B3LYP gives the point defect V_Be⁰ in BeCu2I4 [I-42m] (35-atom supercell) (remark: doubtful) a net spin moment of the cell of 2 μB.
DFT (PBEsol) predicts that the point defect V_Rh⁰ (site 4 of 4) in Ir2Rh9Pt [P4/mmm] (48-atom supercell) has a density of states within about 0.4 eV of the Fermi level of 1.282 states/eV per atom.
HSE12 predicts that the Pb2CdSnSe4(11-20) surface [R3m] (8.4 Å thin film) has a theoretical band gap of 1.83 eV.
DFT-LDA predicts that W4Mn3Cr5Ge2Si2 [Fmm2] (remark: doubtful: it includes the strain energy of another functional's geometry) has a formation energy of 0.00 eV/atom.
r2SCAN meta-GGA predicts that the point defect Sc_Se⁰ in YScSe2 [P-3m1] (36-atom supercell) has a mean outward shift of the defect site's first shell of neighbours of 0.110 Å and a largest shift of a host atom of 0.181 Å.
r2SCAN meta-GGA predicts that the point defect Ca_Ge⁰ in Ca2GeP2 [Cmc21] (30-atom supercell) has a mean outward shift of the defect site's first shell of neighbours of 0.116 Å and a largest shift of a host atom of 0.577 Å.
N12 predicts that the RuIr4Co3(110) surface [P4/mmm] (3.7 Å thin film) has a density of states within about 0.2 eV of the Fermi level of 1.991 states/eV per atom, a spin polarisation near the Fermi level of -14.59 % and a largest spin moment on one atom of 1.515 μB.
r2SCAN meta-GGA predicts that Sc4Cu4Al4InSn3 [Immm] has a formation energy of -0.35 eV/atom.
r2SCAN+D3(BJ) predicts that the point defect Ti_Sn⁰ (site 2 of 3) in TiSn3S2Se6 [P3m1] (36 atoms per supercell, pure elements as reference) has a formation energy of -2.05 eV.
r2SCAN meta-GGA predicts that Na3Ca3InP4 [P63mc] has a lattice constant a of 9.355 Å and a lattice constant c of 7.105 Å. In the lab, Na3Ca3InP4 (P63mc) shows a = 9.358, c = 7.148 Å (200 K, diffraction).
DFT (PBEsol) predicts that a neutral Fe-on-Ta antisite in TaRuFeAl [F-43m] (32-atom cell, from the pure elements) has a formation energy of 1.74 eV.
BEEF-vdW predicts that the point defect Sn_In (site 1 of 5) in In5Ga3P8 [P1] (1/10 substitution) (remark: doubtful: it includes the strain energy of another functional's geometry) has a substitution energy of 1.11 eV.
DFT (PBEsol) gives the Cu7GaAl4(001) surface [P-1] (12.6 Å thin film) a surface energy of 1.19 J/m2.
AM05 gives the TiNb2V(110) surface [F-43m] (9.0 Å thin film) a density of states within about 0.2 eV of the Fermi level of 1.694 states/eV per atom, a spin polarisation near the Fermi level of -4.72 % and a largest spin moment on one atom of 1.800 μB.
DFT (PBEsol) predicts that Ni5Cu4 [I4/mmm] has a volume of 10.7 Å³/atom.
LDA+U gives the point defect Se_Br (next to 1 Mn) in Rb2MnBr4 [I4/mmm] (1/16 substitution) a net spin moment of the cell of 1 μB and a largest spin moment on one atom of 4.532 μB.
r2SCAN meta-GGA gives the Zn5Se3Te2(11-20) surface [R3m] (6.2 Å thin film) a surface energy of 0.36 J/m2.
DFT (PBEsol) predicts that the point defect Zn_Ag (next to 4 Ag and 8 Al) in Ag3Al5 [P-4m2] (1/12 substitution) (remark: doubtful) has a density of states within about 0.4 eV of the Fermi level of 0.367 states/eV per atom.
r2SCAN+SOC gives the TaNbN2(10-10) surface [P-62m] (10.3 Å thin film) a theoretical band gap of 0.00 eV.
mTASK gives the (100) surface of Ag2ClBr [Fmm2] (16.8 Å film) an ionization potential of 6.03 eV.
DFT (PBEsol) gives Co2Cu5 [I4/mmm] (remark: without LO-TO splitting) a highest zone-center phonon of 282 cm-1.
r2SCAN meta-GGA predicts that Lu substituting for Sr (site 1 of 2) in Sr6S5Se [C2/m] (1 in 24) has a theoretical widest gap near the Fermi level of 2.787 eV and a theoretical gap between filled and empty levels of 0.000 eV.
PET-OMat-S (machine-learned potential) predicts that the (100) surface of Y3InS [Cmcm] (5.8 Å film) has a surface energy of 1.01 J/m2.
DFT (PBEsol) gives the point defect Sc_Cr⁰ in ScCrS3 [R-3] (30 atoms per supercell, pure elements as reference) a formation energy of -2.99 eV.
OFR2 predicts that the LaNi4Si2(101) surface [I4/mcm] (12.8 Å thin film) has a theoretical band gap of 0.00 eV.
DFT (PBEsol) predicts that the ScMo5(010) surface [Cmmm] (9.6 Å thin film) has a surface energy of 4.23 J/m2.
DFT (PBEsol) gives the point defect Ru_Ta in trirutile zinc tantalate (1/8 substitution) a net spin moment of the cell of 3 μB and a largest spin moment on one atom of 1.580 μB.
N12 gives Cd5Hg3O8 [P1] (remark: doubtful: it includes the strain energy of another functional's geometry) a formation energy of -0.69 eV/atom.
r2SCAN meta-GGA gives YAuSi [P-6m2] a density of states within about 0.2 eV of the Fermi level of 0.482 states/eV per atom and a mean Fermi velocity of 5.369 10⁵ m/s.
PET-OMat-S (machine-learned potential) gives a neutral Zn-on-Ni antisite in ScNiZn3 [Pm-3m] (30-atom cell, from the pure elements) a formation energy of 0.33 eV.
optB88-vdW predicts that the (110) surface of ZrV4Ru5 [P4/mmm] (8.4 Å film) (remark: doubtful: it includes the strain energy of another functional's geometry) has a surface energy of 2.56 J/m2.
DFT (PBEsol) gives the point defect Li_Ti in CaTi2O4 [Cmcm] (1/12 substitution) a density of states within about 0.4 eV of the Fermi level of 0.370 states/eV per atom.